First-principles data

With RPBE+D3, we obtain for a free-standing 2D crystal of ordered AlSe0.5S0.5 (space group P-3m1) (1L) (remark: doubtful) an IP of 5.64 eV.

With PBE, we obtain for In4AlGaPAs5 (space group Cm) a calculated band-gap energy of 0.00 eV.

With PBE, we obtain for KCrP2S7 (space group C2) a largest local spin magnetic moment μ_spin of 2.611 Bohr magnetons.

Experiment gives RbBr (Fm-3m) a volume of 40.65 Å³/atom (diffraction). Calculations on rock salt RbBr (space group Fm-3m) with PBE yield a mean atomic volume of 43.2 Å^3/atom.

Calculations on Cl incorporated on the S sublattice (Cl_S) (5-fold site) in a sheet of ordered Sb2S1.5Te1.5 (1/6 substitution) with PBEsol (remark: doubtful) yield a M_tot per cell of 0.286 Bohr magnetons and a largest local spin magnetic moment μ_spin of 0.034 Bohr magnetons.

Calculations on PbBr2 (space group Pnma) with r2SCAN+rVV10 yield a mean atomic volume of 35.7 Å^3/atom.

With PBE+D3(BJ), we obtain for the (0001) surface of α-quartz GeO2 (space group P3121) (9.5 Å film) an electron affinity (EA) of 4.31 eV.

Calculations on the (11-20) surface of wurtzite CuCl (space group P63mc) (5.7 Å film) with PBE+D3(BJ) yield an IP of 4.97 eV.

Calculations on S incorporated on the Sb sublattice (S_Sb) in In3P2Sb (space group P3m1) (1/4 substitution) with WC (remark: doubtful: it includes the strain energy of another functional's geometry) yield an energy of substitution of -0.71 eV.

With r2SCAN, we obtain for B incorporated on the P sublattice (B_P) (next to 6 Hf and 3 Ru) in HfRuP (space group P31m) (1/9 substitution) an a-axis length of 6.433 angstrom, a cell parameter along the c axis of 3.688 angstrom, an average distance from the impurity site to the 9 nearest atoms of 2.527 angstrom and a change in cell volume per atom of -1.054 %.

With HSE06, we obtain for a free-standing 2D crystal of MoSeTe (space group Pnma) (1L) an IP of 5.37 eV.

With PBEsol, we obtain for Sn2GeSi (space group R3m) a formation energy per atom of 0.07 eV atom⁻¹.

Calculations on neutral Sb on the Cu site (Sb_Cu) in SrCuSb (space group P63/mmc) (24-atom supercell) with PBE yield a density of electronic states g(E) within roughly 0.4 eV on either side of the Fermi level of 0.185 states/eV per atom.

With r2SCAN, we obtain for Sb incorporated on the Mg sublattice (Sb_Mg) in MgCdSSe (space group P3m1) (1/9 substitution) (remark: doubtful: the moment doesn't fit the electron count, so bands are partly filled on this k-mesh) a M_tot per cell of 0.750 Bohr magnetons and a largest local spin magnetic moment μ_spin of 0.196 Bohr magnetons.

Measurements on AlSb (F-43m) find a = 6.136 Å (sphalerite, 298 K) and a density of 4.28 g/cm³. Calculations on AlSb (space group F-43m) with PBE yield an a-axis length of 6.218 angstrom, a mass density of 4.109 g/cc, a ⟨dNN⟩ of 2.693 angstrom and a mean separation ⟨d⟩ between aluminum and its 4 closest neighbors of 2.693 angstrom.

With RPBE, we obtain for a NbP(110) slab (space group I41md) (5.9-Å-thick slab) (remark: doubtful: it includes the strain energy of another functional's geometry) a specific surface energy of 2.02 J m-2.